akimotoite (MgSiO3) (R-3): theory against experiment

C44: calculated: DFT-PBE 91.5 GPa; PBE0 106 GPa; SCAN 114 GPa; DFT-HSE06 106 GPa; vdW-DF-cx 102 GPa; BLYP 83.4 GPa; DFT-r2SCAN 109 GPa; r2SCAN+D3 114 GPa; SevenNet-0 (machine-learned potential) 86.22 GPa; vdW-DF3-opt2 102 GPa; DFT-PBEsol 102.7 GPa; MS2 108 GPa; HSEsol 112 GPa; MACE-MPA-0 (machine-learned potential) 93.55 GPa | experiment: 106 GPa (ilmenite, single crystal); 104 GPa (single crystal, Brillouin spectroscopy at room conditions)
Debye temperature: calculated: DFT (LDA) 945.8 K; DFT-PBEsol 922.2 K; SevenNet-0 (machine-learned potential) 866.5 K; PET-OMAD-S (machine-learned potential) 918.2 K; PET-MAD-S 1.6+D3(BJ) (machine-learned potential) 961 K; DFT-r2SCAN 951 K; DFT-PBE 893.4 K; rigid-ion Morse (force field) 733.3 K; PET-OMat-S (machine-learned potential) 898.1 K; PET-MAD-S 1.6 (machine-learned potential) 947.1 K | experiment: 943 K (ilmenite, from elastic constants, from room-temperature mean sound velocity)
Longitudinal speed of sound: calculated: rigid-ion Morse (force field) 9.002 km/s; DFT-PBE 9.675 km/s; PET-OMAD-S (machine-learned potential) 9.815 km/s; PET-MAD-S 1.6+D3(BJ) (machine-learned potential) 10.08 km/s; SevenNet-0 (machine-learned potential) 9.455 km/s; DFT (LDA) 10.05 km/s; PET-OMat-S (machine-learned potential) 9.701 km/s; DFT-r2SCAN 10.1 km/s; PET-MAD-S 1.6 (machine-learned potential) 9.982 km/s; DFT-PBEsol 9.901 km/s | experiment: 10.01 km/s (Brillouin scattering); 10.1 km/s (akimotoite); 10.11 km/s (ilmenite, 298 K, VRH aggregate from single-crystal moduli)
Bulk modulus: calculated: DFT-r2SCAN 212 GPa; r2SCAN+D4 216 GPa; DFT-PBEsol 202.2 GPa; rev-vdW-DF2 196 GPa; DFT-PBE 188.3 GPa; PBE0 213 GPa; MACE-MPA-0 (machine-learned potential) 191.5 GPa; DFT (LDA) 215 GPa; B3LYP 203 GPa; HSEsol 220 GPa; revPBE 179 GPa; DFT-HSE06 213 GPa; revPBE+D3 200 GPa; AM05 196 GPa | experiment: 219 GPa (single crystal, high-pressure single-crystal X-ray diffraction)
C12: calculated: SevenNet-0 (machine-learned potential) 146.7 GPa; DFT-r2SCAN 152.4 GPa; r2SCAN+D3 155 GPa; PBE0 156 GPa; B3LYP 149 GPa; HSE06+D3 161 GPa; DFT-PBE 138.8 GPa; AM05 144 GPa; DFT-HSE06 156 GPa; r2SCANh 157 GPa; PET-OMAD-S (machine-learned potential) 142.1 GPa; DFT (LDA) 155.3 GPa; DFT-PBEsol 147.2 GPa; MACE-MPA-0 (machine-learned potential) 141.8 GPa | experiment: 168 GPa (ilmenite structure, 298 K)
Lattice constant a: calculated: DFT-HSE06 4.724 Å; r2SCAN+D3 4.717 Å; DFT-r2SCAN 4.73 Å; DFT-PBE 4.783 Å; r2SCAN0 4.697 Å; DFT-PBEsol 4.748 Å; AM05 4.751 Å; revPBE 4.81 Å; rev-vdW-DF2 4.766 Å; DFT (LDA) 4.701 Å; PBE0 4.724 Å; r2SCAN+D4 4.721 Å; r2SCANh 4.717 Å; vdW-DF3-opt2 4.76 Å | experiment: 4.729 Å (diffraction)